cubic ZnS; PET-OMat-S (machine-learned potential); average volume per atom: 20.2 Å3/atom; vs experimental value: volume 19.84 Å³/atom (diffraction)
TiVO4 (space group Imm2); DFT-PBE; net spin moment: 0.17 μB/atom